formula & symmetry & system & method & remark & atomic volume [Å3/atom] & experiment \\
\hline
wurtzite beryllium oxide & #186 & - & DFT (PBEsol) & - & 6.9 & volume 6.90 Å³/atom (diffraction) \\
BiGaN$_{2}$ & #156 & - & DFT (PBE) & - & 16.9 & - \\
Rh & Fm-3m & - & DFT (PBE) & - & 14.1 & volume 13.75 Å³/atom (diffraction) \\
TiW & #11 & +0.5% (001) biaxial strain & PET-MAD-S 1.6 (machine-learned potential) & - & 16.3 & - \\
CoAsO$_{3}$ & #161 & +2% (0001) biaxial strain & MACE-MPA-0 (machine-learned potential) & doubtful: it relaxed to a cell whose proportions differ from the given one's by over 8% & 14.3 & - \\
Mn$_{2}$IrCu & #47 & -2.4% uniaxial deformation along [100] & PET-OMat-S (machine-learned potential) & - & 12.6 & - \\
SnSi$_{2}$C$_{3}$ & #156 & -1% (0001) biaxial strain & PET-OMAD-S (machine-learned potential) & - & 12.2 & - \\
4H-SiC & P63mc & +1% biaxial strain in the (0001) plane & DFT (PBEsol) & - & 10.5 & unstrained SiC (27-layer polytype, R3m): volume 10.34 Å³/atom (diffraction) \\
MgCdSSe & #156 & +1.2% (10$\bar{1}$0) biaxial strain & DFT (PBE) & - & 26.7 & - \\
CuC5As3H4S & P21 & at 4 GPa & r2SCAN+rVV10 & - & 12.0 & - \\
GaScAl$_{2}$O$_{6}$ & #51 & ordered, space group Pmma, 67% unlike pairs & MACE-MPA-0 (machine-learned potential) & - & 9.7 & - \\
CsPbBrI2 perovskite & P4/mmm & - & DFT (PBEsol) & - & 46.0 & CsPbBrI2 (P21/m): volume 48.16 Å³/atom (295 K, diffraction) \\
WNb & #221 & 16 GPa & PET-MAD-S 1.6 (machine-learned potential) & - & 15.6 & - \\
Al$_{3}$InN$_{4}$ & #221 & 6 GPa & DFT-LDA & - & 9.2 & - \\
Zn$_{4}$Te$_{2}$SSe & #38 & 4 GPa & Stillinger-Weber (force field) & - & 23.8 & - \\
In$_{3}$GaS$_{4}$ & #65 & - & DFT (PBEsol) & - & 21.1 & - \\
Sn$_{5}$Si$_{3}$ & #160 & - & GFN1-xTB (tight binding) & - & 29.0 & - \\
Ta$_{3}$BiN$_{4}$O$_{4}$ & #8 & - & DFT (PBEsol) & - & 14.2 & - \\
C$_{4}$Co$_{2}$ErLu & Pmc2$_{1}$ & - & DFT (PBE) & - & 10.3 & - \\
BiMn$_{2}$ScO$_{6}$ & #146 & - & CHGNet 0.3.0 (machine-learned potential) & - & 12.3 & - \\
Al$_{3}$As$_{2}$Sb & #156 & - & PET-OMAD-S (machine-learned potential) & - & 24.9 & - \\
WSeTe & R3m & - & optB88-vdW & - & 23.7 & - \\
tetragonal Ba122 & - & +1% uniaxial deformation along [110] & PET-OMat-S (machine-learned potential) & - & 20.2 & unstrained BaFe2As2 (I4/mmm): volume 20.43 Å³/atom (293 K, diffraction) \\
beta-tridymite silica & #194 & 2 GPa & r2SCAN meta-GGA & - & 16.7 & SiO2 (P63/mmc) at ambient pressure: volume 15.23 Å³/atom (diffraction) \\